Crystal; Symmetry; Case; experimental value; Method; Remark; Result
trigonal ordered Ga0.5Al0.5P(11-20); P3m1; 7.7 Å film; -; optB88-vdW; doubtful: it includes the strain energy of another functional's geometry; specific surface energy 0.9 J m⁻²
tetragonal CoNi2S4; I41/amd; neutral Ni_Co, 28-atom cell, from the pure elements; -; MACE-MPA-0 (machine-learned potential); -; defect formation energy 0.1 eV
cubic BaSrMgTeO6; F-43m; N_O, 16.7% N; -; PBEsol0; doubtful; calculated largest gap near E_F 1.652 eV
monoclinic YTaO4 (yttrium orthotantalate); P2/c; -; formation enthalpy -2067 kJ/mol (M' monoclinic, powder, 298 K, oxide melt solution calorimetry with literature oxide enthalpies); PBEsol; doubtful: it includes the strain energy of another functional's geometry; formation energy -3.5 eV/atom